Computed values

According to r²SCAN, Sc₄Ti₂Ge₃C₃ (C2/c) has a formation energy of -0.84 eV per atom.

At the HSE06 level, tetragonal BaNi2As2 (I4/mmm) shows a calculated band gap of 0.00 eV. Experiment gives it a band gap of 0 eV (metallic, no gap).